formula  symmetry  system  measured  method  V/N [Å3/atom]
triclinic Mo₂RhTe₄  P1  -  -  r²SCAN+rVV10  25.3
monoclinic RuCoSr₂O₆  C2/m  -  -  r²SCAN+U  12.0
Na5SnP3  P21/c  -  volume 23.00 Å³/atom (diffraction)  HSE06  22.7
monoclinic AlGaNi₂S₅  C2/m  -  -  r²SCAN+rVV10  16.5
monoclinic RuBiO₄  C2/c  -  -  HSE06  12.5
triclinic Zn₂KPo₂  P-1  -  -  r²SCAN  32.8
monoclinic Ni₃CoScAs₄  P2₁/c  -  -  r²SCAN+rVV10  14.7
monoclinic In₂PdSiSe₆  P2/c  -  -  r²SCAN+rVV10  25.8
tetragonal GaMn₄CrV₂  I4/mmm  -  -  r²SCAN  13.8
triclinic ReTe₂Cl₁₂  P-1  -  ReTe2Cl12 (R-3): volume 28.20 Å³/atom (diffraction)  r²SCAN+rVV10  26.9
Mg2Cr2S5  C2/m  -  -  r²SCAN+rVV10  17.8
orthorhombic Al₂MgSiO₆  Cmcm  -  -  r²SCAN  9.3
monoclinic CrAlScFeTe₆  P2₁/m  -  -  r²SCAN+rVV10  30.2
orthorhombic Bi₃Pd₂YSr  Pmm2  -  -  r²SCAN  27.2
monoclinic SbSe₂  C2/m  -  -  r²SCAN+rVV10  29.0
monoclinic Ta₃C  P2₁/m  -  -  r²SCAN  15.0
InGeSb  P63mc  -  -  r²SCAN+rVV10  25.8
trigonal GaZnN₂  P3m1  -  -  r²SCAN  12.3
orthorhombic PdCu₂SrO₄  Ama2  -  -  r²SCAN+U  11.8
orthorhombic Co₂NiLiO₄  Imma  -  -  r²SCAN+U  9.1
monoclinic HfPtTeSe₆  P2₁/m  -  -  r²SCAN+rVV10  25.0
monoclinic Ga₂RuO₇  C2/m  -  -  r²SCAN+rVV10  10.7
tetragonal SnSrNa₂Se₄  I-42m  -  -  r²SCAN+rVV10  28.4
monoclinic TaAs₃  C2/m  -  -  r²SCAN  18.8
orthorhombic RhSe₂  Pnnm  -  RhSe2 (Pa-3): volume 17.84 Å³/atom (diffraction)  r²SCAN+rVV10  19.1
monoclinic GaScO₂  P2₁/c  -  -  r²SCAN  14.0
Cr2MnGe  Fm-3m  no spin  -  r²SCAN  11.7
monoclinic V₂HfO₅  P2₁/c  -  -  r²SCAN+U  11.0
orthorhombic TaSi  Pnma  -  -  r²SCAN  16.1
monoclinic HfScAuO₅  P2₁  -  -  r²SCAN  12.2
Sn2SbO6  P3  -  -  r²SCAN+rVV10  12.5
tetragonal TiPb₃O₄  I4/mcm  -  -  r²SCAN+U+rVV10  16.4